Computed values

## Na3As-type Li3P, ε_biax = +1.5% in the (11-20) plane
PBEsol on HSE06 bands + SOC results
direction-averaged μe at 300 K: 223.5 cm² V⁻¹ s⁻¹
average electron mobility in the strained plane at 300 K: 230.9 cm² V⁻¹ s⁻¹
out-of-plane electron mobility at 300 K under in-plane strain: 208.6 cm² V⁻¹ s⁻¹
hole mobility at 300 K averaged over x, y and z: 55.06 cm² V⁻¹ s⁻¹
average hole drift mobility in the plane of strain at 300 K: 30.95 cm² V⁻¹ s⁻¹
hole mobility μh normal to the plane of strain at 300 K: 103.3 cm² V⁻¹ s⁻¹

## delta-WC, ε_biax = +2% in the (0001) plane
DFT (PBEsol) results
softest optical mode frequency at q = 0 (negative if unstable): 565.6 cm⁻¹
basal-plane ρe-ph at 300 K: 11.41 μΩ-cm
phonon-induced electrical resistivity in the c direction at 300 K: 16.04 μΩ-cm
λep: 0.165
electronic MFP λe (T = 300 K): 21.14 nm
expt.: unstrained WC (P-6m2): resistivity = 19 μΩ cm; unstrained WC (hexagonal, P-6m2): resistivity = 20 μΩ cm (293 K)

## antifluorite Li2O, at p = 2.5 GPa
DFT (PBE) results
direction-averaged hole mass mh (harmonic mean): 1.335 m_0

## trigonal ZnHgSe2 (space group P3m1)
PET-OMat-S (machine-learned potential) results
V/N: 27.1 Å³/atom

## trigonal TiSiC2 (space group P3m1), uniaxially strained by +0.75% along [11-20]
DFT-LDA results
V/N: 11.4 Å³/atom

## trigonal TiRuCN (space group P3m1)
r2SCAN meta-GGA results
E_f: -0.30 eV atom⁻¹

## antifluorite Na2Se, ε_biax = -1% in the (110) plane
HSE06@PBE results
calculated min. direct gap: 2.954 eV

## CsCl-type CsBr (space group Pm-3m)
DFT (PBEsol) results
calculated energy gap: 4.46 eV
expt.: band gap = 7.3 eV

## rock-salt ScAs (space group Fm-3m), -1.2% biaxial strain in the (001) plane
r2SCAN meta-GGA results
V/N: 20.1 Å³/atom
expt.: unstrained ScAs (Fm-3m): volume = 20.39 Å³/atom (diffraction)

## trigonal AgCuAl (space group P3m1)
AM05 results
calculated energy gap: 0.00 eV

## cubic SrF2 (space group Fm-3m), -0.75% biaxial strain in the (110) plane
PET-OMAD-S (machine-learned potential) results
E_strained − E_unstrained: 0.708 meV/atom
mean in-plane stress (negative in compression): -0.972 GPa

## rhombohedral Sr2PI (space group R-3m)
HSE06@PBE results
calculated min. direct gap: 2.416 eV

## breithauptite (NiSb), uniaxially strained by +1.5% along [0001]
SevenNet-l3i5 (machine-learned potential) results
E_strained − E_unstrained: 1.379 meV/atom
uniaxial stress σ (positive in tension): 1.662 GPa

## AgSn (space group P-3m1), on the lattice of AgAl
DFT (PBEsol) results
remark: doubtful
basal-plane ρe-ph at 300 K: 3.959 μΩ-cm
phonon-induced electrical resistivity in the c direction at 300 K: 5.246 μΩ-cm
λep: 0.416
electronic MFP λe (T = 300 K): 15.96 nm

## cubic Li2S, ε_biax = +1.5% in the (110) plane
GW (G0W0 from PBE) results
calculated min. direct gap: 5.899 eV

## trigonal MgZnSe2 (space group P3m1)
GW (G0W0 from PBE) results
calculated energy gap: 2.90 eV

## cubic ZnSe
DFT (PBE) results
V/N: 23.8 Å³/atom
expt.: volume = 22.55 Å³/atom (diffraction)

## Si2N2O (space group Cmc21)
GW (G0W0 from PBE) results
calculated energy gap: 7.07 eV

## Li2ZrN2 (space group P-3m1), -1% uniaxial strain along [11-20]
DFT (PBEsol) results
E_strained − E_unstrained: 1.091 meV/atom
uniaxial stress σ (positive in tension): -3.454 GPa

## monoclinic TaAs2 (space group C2/m)
DFT (PBEsol) results
cell length a: 9.345 Å
b-axis length: 3.372 Å
lattice constant c: 7.754 Å
ρ: 10.35 g/cm³
average nearest-neighbour interatomic distance: 2.595 Å
conventional-cell β: 119.7 deg
expt.: a = 9.337, b = 3.385, c = 7.771 Å (monoclinic OsGe2-type, C2/m setting, powder XRD, on the paper's own axes), density = 10.34 g/cm³ (NbAs2 type, X-ray density, X-ray diffraction)

## rhombohedral WNbC (space group R3m)
SevenNet-l3i5 (machine-learned potential) results
E_f: -0.22 eV atom⁻¹

## tetragonal CdZnSe2 (space group P-4m2)
DFT (PBEsol) results
cell length a: 4.125 Å
lattice constant c: 5.919 Å
ρ: 5.535 g/cm³
average nearest-neighbour interatomic distance: 2.500 Å

## trigonal MgCdZnTe3 (space group P3m1)
DFT (PBEsol) results
calculated energy gap: 0.95 eV

## LuPd2Sn (space group Fm-3m)
r2SCAN meta-GGA results
near-Fermi-level density of states (DOS, window half-width ≈ 0.2 eV): 0.415 states/eV per atom
average band velocity magnitude at EF: 6.183 10⁵ m/s